Simulation summary

According to HSE06, tetragonal GdTeSe2O [P4/nmm] has a density of states within about 0.2 eV of the Fermi level of 0.116 states/eV per atom, a spin polarisation near the Fermi level of 0.18 % and a largest spin moment on one atom of 6.881 μB.

At the optB86b-vdW level, tetragonal Sr2ZnO2Cl2 [I4/mmm] shows a hole mass (harmonic mean over directions) of 0.733 m_e.

According to r2SCAN, OsTeSe [Pmn21] has a lowest optical phonon at the zone centre (negative if imaginary) of 100.4 cm⁻¹, a mean lattice thermal conductivity at 300 K of 21.73 W/(m K) and a mean lattice thermal conductivity at 300 K with a single isotope of each element of 23.29 W/(m K).

At the PBEsol level, tetragonal YZn3Ga4 [P4/mmm] shows a theoretical band gap of 0.0 eV.

At the WC level, rhombohedral Mg3ZnGe2O8 [R-3m] (remark: doubtful) shows a hole mass (harmonic mean over directions) of 1.358 m_e.

According to LDA, monoclinic RbCdClBr2 [P2_1/m] (-0.75% isotropic strain within the (001) plane) has a volume of 29 Å³/atom.

At the MS0 level, cubic MgY2Zn [Fm-3m] shows a volume of 25 Å³/atom.

According to r2SCAN, Ga2Al5Sb7 [R3m] has a lowest optical phonon at the zone centre (negative if imaginary) of 29.18 cm⁻¹, a mean lattice thermal conductivity at 300 K of 36.26 W/(m K), a lattice thermal conductivity across the c axis at 300 K of 40.38 W/(m K), a lattice thermal conductivity along the c axis at 300 K of 28.01 W/(m K) and a mean lattice thermal conductivity at 300 K with a single isotope of each element of 37.21 W/(m K).

According to HISS, monoclinic LiNb3O8 [C2/c] has an electron effective mass of 1.34 m_e.

According to PBEsol, rhombohedral Mg2CdZn2S5 [R3m] has a formation energy of -1.0 eV/atom.

According to r2SCAN, SrLaAu2P2 [P-3m1] has a lowest optical phonon at the zone centre (negative if imaginary) of 65.41 cm⁻¹.

Experiment gives CdP2 (P43212) a highest zone-centre phonon of 465.7 cm⁻¹ (single crystal, infrared reflectance). At the PBEsol level, hexagonal CdP2 [P6_3/mmc] (remark: without LO-TO splitting) shows a highest zone-center phonon of 533 cm-1.

According to SCAN+rVV10, rhombohedral InBNP [R3m] (P = 10 GPa) has a theoretical smallest direct gap of 0.437 eV.

According to LDA, rhombohedral Cs2K2ZnSb2 [R-3m] has an elastic Debye temperature of 134.6 K.

According to HSE06, BaSr3Sb2O [I4mm] has a lattice constant a of 5.010 Å, a lattice constant c of 17.85 Å, a density of 4.891 g/cm³, a mean distance to the nearest neighbour of 2.914 Å and a mean distance from Sr to its nearest neighbour of 2.533 Å.

According to PBEsol, Li2AlGaI8 [C2] has a lowest optical phonon at the zone centre (negative if imaginary) of 21.56 cm⁻¹, a mean electronic relative permittivity of 3.798 and a long-wavelength refractive index (mean over directions) of 1.949.

According to vdW-DF-cx, tetragonal Al3P2As [I-4m2] (remark: doubtful) has an electron effective mass of 0.33 m_e.

According to r²SCAN+rVV10, monoclinic ScCo2Cd [C2/m] has a volume of 15 Å³/atom.

According to HSE06, hexagonal VCoGe [P6_3/mmc] (-0.8% isotropic strain within the (0001) plane) (remark: doubtful: the average over energy may be far from the value at the Fermi level itself, and can even change the other way) has a density of states within about 0.2 eV of the Fermi level of 0.714 states/eV per atom.

At the PBEsol level, rhombohedral Ta2Fe3Mn [R-3m] (remark: doubtful) shows a lowest optical phonon at the zone centre (negative if imaginary) of 106.2 cm⁻¹.

According to r2SCAN, AgInSSe [Cc] has a hole mass (harmonic mean over directions) of 0.260 m_e.

At the HSE06 level, Bi4SSe5 [C2/m] shows a formation energy of -0.3 eV/atom.

At the TM level, orthorhombic Sr3SSe2 [Immm] (remark: doubtful) shows an electron effective mass of 0.40 m_e.

According to PET-MAD-S 1.6 (machine-learned potential), monoclinic Cu2CdSiSeTe3 [Cm] (uniaxial strain ∥ [100]: -1%) has a volume of 26 Å³/atom.

According to HSE06, BaRh2P2 [I4/mmm] has a volume of 19 Å³/atom.

At the r2SCAN level, wurtzite ZnTe [P6_3mc] (+1.5% axial strain along [11-20] at fixed cross-section) shows a mean distance to the nearest neighbour of 2.655 Å, a shortest distance from Zn to its first shell of neighbours of 2.655 Å and a longest distance from Zn to its first shell of neighbours of 2.664 Å.

Experiment gives BaSe (Fm-3m) a highest zone-centre phonon of 100 cm⁻¹ (infrared reflection TO mode). According to PBEsol, rhombohedral BaSe [R3m] (remark: without LO-TO splitting) has a highest zone-center phonon of 144 cm-1.

According to PBEsol, tetragonal Ca3Hg2Ga [P4/mmm] (using the Ca3Ag2Ga cell parameters) has a density of states within about 0.2 eV of the Fermi level of 0.487 states/eV per atom.

According to PBEsol, orthorhombic RuRh3Al4 [Pmmm] has a formation energy of -1.0 eV/atom.

According to SevenNet-0 (machine-learned potential), rhombohedral WTa2VC3 [R3m] has a bulk modulus of 217 GPa.

According to PBEsol, Mg2Sc6CO [Fm-3m] has a bulk modulus of 88 GPa.

At the HSE06 level, monoclinic PbZn2HgSe2Te2 [Cm] shows a theoretical smallest direct gap of 1.879 eV and a hole mass (harmonic mean over directions) of 0.686 m_e.